{"formula": "rhombohedral KBa2O6At", "sg": "R-3", "xc": "PBEsol", "reciprocal of the direction-averaged inverse hole effective mass [mₑ]": 2.067, "second-order elastic constant C11 [GPa]": 96.88, "second-order elastic constant C12 [GPa]": 45.58, "second-order elastic constant C13 [GPa]": 34.16, "second-order elastic constant C33 [GPa]": 96.63}
{"formula": "tetragonal AuIn3As2Te2", "sg": "P-4m2", "case": "at 8 GPa", "xc": "HSE06", "calculated Eg^dir [eV]": 0.339}
{"formula": "rhombohedral ordered IrBiTe0.25Se0.75", "sg": "R3", "xc": "mBEEF", "average volume per atom [Å³/atom]": 21.2}
{"formula": "tetragonal ordered Sn0.5Ge0.4Si0.1", "sg": "I-4", "xc": "optB86b-vdW", "average volume per atom [Å³/atom]": 29.2}
{"formula": "cubic Hf3WC4", "sg": "Pm-3m", "xc": "PBEsol", "formation energy from the elements [eV atom⁻¹]": -0.73}
{"formula": "ilmenite NiTiO3", "sg": "R-3", "case": "-1.5% uniaxial strain along [0001]", "lab value": "unstrained NiTiO3 (R-3): saturation moment per atom 0.446 μB (in a saturating field, 1.5 K, pulsed-field magnetisation)", "xc": "SCAN+rVV10", "remark": "not the ground state", "magnetic moment per atom [Bohr magnetons per atom]": 0.40}
{"formula": "monoclinic ordered ZrGe0.5Si0.5O4", "sg": "C2/m", "xc": "r2SCAN", "Zr-site bond length averaged over the 6 nearest neighbours [Å]": 2.079}
{"formula": "orthorhombic InGa3NP2As", "sg": "Pmm2", "xc": "LDA", "average volume per atom [Å³/atom]": 19.0}